[r²SCAN+SOC] CaPdF6 (Fm-3m, no. 225): mean atomic volume = 17.8 Å³ per atom [observed: CaPdF6 (R-3): volume = 14.18 Å³/atom (diffraction)]
[r²SCAN+SOC] Ag3Cu2 (C2/m): mean atomic volume = 15.0 Å³ per atom
[PET-OMAD-S (machine-learned potential)] stannite-type Cu2HgSiTe4: mean atomic volume = 27.5 Å³ per atom
[BEEF-vdW] Pb2ZnO2Br2 (C2/m, no. 12): mean atomic volume = 23.4 Å³ per atom